DFT results

CHGNet 0.3.0+D3(BJ) (machine-learned potential) run on K1 Rb1 Sn1 Zn1 [No. 11], +3.6% biaxial strain in the (001) plane, other dimensions held (remark: doubtful: it relaxed to a cell whose proportions differ from the given one's by over 8%; without LO-TO splitting) finished: highest zone-center phonon = 138 cm-1
DFT (PBEsol) run on Al2 Ga1 In2 N5 [No. 44] (remark: without LO-TO splitting) finished: highest zone-center phonon = 730 cm-1
SevenNet-0 (machine-learned potential) run on Ba2 Rh2 Zn1 [No. 166] (remark: doubtful: it relaxed to a cell whose proportions differ from the given one's by over 8%; without LO-TO splitting) finished: highest zone-center phonon = 220 cm-1
PET-OMat-S (machine-learned potential) run on Cd3Ag [Cmmm] (remark: without LO-TO splitting) finished: highest zone-center phonon = 152 cm-1
PET-OMat-S (machine-learned potential) run on Al1 Cu1 Rh2 [No. 225] (remark: without LO-TO splitting) finished: highest zone-center phonon = 291 cm-1
DFT (PBEsol) run on As1 Li1 Sn1 [No. 186] (remark: without LO-TO splitting) finished: highest zone-center phonon = 267 cm-1
PET-OMat-S (machine-learned potential) run on C1 N4 Nb2 Ta3 [No. 187] (remark: without LO-TO splitting) finished: highest zone-center phonon = 674 cm-1
r2SCAN+D3(BJ)-ATM run on Ir1 Rb1 S2 [No. 166] (remark: without LO-TO splitting) finished: highest zone-center phonon = 350 cm-1
optB88-vdW run on CaF2-type cobalt disilicide (remark: without LO-TO splitting) finished: highest zone-center phonon = 321 cm-1
PET-OMAD-S (machine-learned potential) run on Mg1 S3 Sn1 [No. 62] (remark: without LO-TO splitting) finished: highest zone-center phonon = 363 cm-1
MACE-MPA-0 (machine-learned potential) run on Hf3 P4 Ti1 [No. 156], at 7.5 GPa (remark: without LO-TO splitting) finished: highest zone-center phonon = 379 cm-1
r2SCAN meta-GGA run on Au2 Cu1 Sn1 [No. 160] (remark: without LO-TO splitting) finished: highest zone-center phonon = 181 cm-1
r2SCAN meta-GGA run on Ba1 Br1 Cl1 H1 [No. 6], +0.5% biaxial strain in the (001) plane (remark: without LO-TO splitting) finished: highest zone-center phonon = 4379 cm-1
HSE06 hybrid DFT run on C1 Pb1 Si4 [No. 44], -3.6% uniaxial strain along [010], other dimensions held (remark: without LO-TO splitting) finished: highest zone-center phonon = 670 cm-1
r2SCAN meta-GGA run on Cs1 H6 Ir1 Pb1 [No. 156], on the lattice of RbPbIrH6 (remark: without LO-TO splitting) finished: highest zone-center phonon = 2102 cm-1
DFT (PBEsol) run on As4 Cd1 Si2 Zn1 [No. 82], +1% biaxial strain in the (100) plane (remark: without LO-TO splitting) finished: highest zone-center phonon = 384 cm-1
DFT (PBEsol) run on Tl3VO4 [Imm2], +1.5% uniaxial strain along [100], other dimensions held (remark: without LO-TO splitting) finished: highest zone-center phonon = 817 cm-1
r2SCAN+D3(BJ) run on Mo1 Nb1 S6 Ti1 [No. 156] (remark: without LO-TO splitting) finished: highest zone-center phonon = 446 cm-1
r2SCAN meta-GGA run on Al3 B2 N5 [No. 160] (remark: without LO-TO splitting) finished: highest zone-center phonon = 1188 cm-1
DFT (PBEsol) run on BaCO3 [Imm2] (remark: without LO-TO splitting) finished: highest zone-center phonon = 1423 cm-1 [measured: BaCO3 (Pnma): highest zone-centre phonon = 1520 cm⁻¹ (unpolarised Raman)]
rVV10 run on Bi2 Ga2 S1 Te5 [No. 160] (remark: without LO-TO splitting) finished: highest zone-center phonon = 201 cm-1
EAM (force field) run on Ni1 Ti2 W1 [No. 225], +1.5% uniaxial strain along [001], other dimensions held (remark: without LO-TO splitting) finished: highest zone-center phonon = 243 cm-1
DFT (PBEsol) run on alpha-ThSi2-type lanthanum digermanide [No. 141] (remark: without LO-TO splitting) finished: highest zone-center phonon = 219 cm-1
rVV10 run on Nb3 S8 Ta1 [No. 12] (remark: without LO-TO splitting) finished: highest zone-center phonon = 371 cm-1
r2SCAN meta-GGA run on Be1 Cd1 Se1 Te3 Zn2 [No. 6] (remark: without LO-TO splitting) finished: highest zone-center phonon = 458 cm-1
HSE06 hybrid DFT run on Cu2 Sn2 Zr1 [No. 139] (remark: without LO-TO splitting) finished: highest zone-center phonon = 227 cm-1
r2SCAN meta-GGA run on Cs1 I4 K2 Tl1 [No. 10] (remark: without LO-TO splitting) finished: highest zone-center phonon = 117 cm-1
DFT (PBEsol) run on Li2 Na2 O4 Sn1 [No. 12], +1.5% uniaxial strain along [100] (remark: without LO-TO splitting) finished: highest zone-center phonon = 584 cm-1
MACE-MPA-0+D3(BJ) (machine-learned potential) run on Cd2 Hg1 Se6 Zn3 [No. 156] (remark: without LO-TO splitting) finished: highest zone-center phonon = 224 cm-1
PET-MAD-S 1.6 (machine-learned potential) run on Hf1 Ni2 Si2 [No. 139] (remark: without LO-TO splitting) finished: highest zone-center phonon = 528 cm-1
r2SCAN meta-GGA run on Li2 Pb1 Ra1 Se4 [No. 121] (remark: without LO-TO splitting) finished: highest zone-center phonon = 277 cm-1
HSE06 hybrid DFT run on Au1 Mg4 [No. 139] (remark: doubtful: it relaxed to a cell whose proportions differ from the given one's by over 8%; without LO-TO splitting) finished: highest zone-center phonon = 285 cm-1